Simulation summary

At the r2SCAN+rVV10 level, rock-salt InAs (spin-restricted) shows a V/N of 22.6 Å3/atom. Measurements on InAs (F-43m) find a volume of 27.79 Å³/atom (diffraction). At the r2SCAN+DMFT at 600 K, paramagnetic level, Cr2ZnN (P63/mmc) (double counting: following, bands: r2scan, kelvin: 600) shows a band gap of the paramagnetic state from DMFT of 0.0 eV, a maximum persistent local magnetic moment along one axis in the paramagnetic state (DMFT) of 0.51 μ_B and a maximum instantaneous local moment along a single axis (DMFT) of 2.07 μ_B.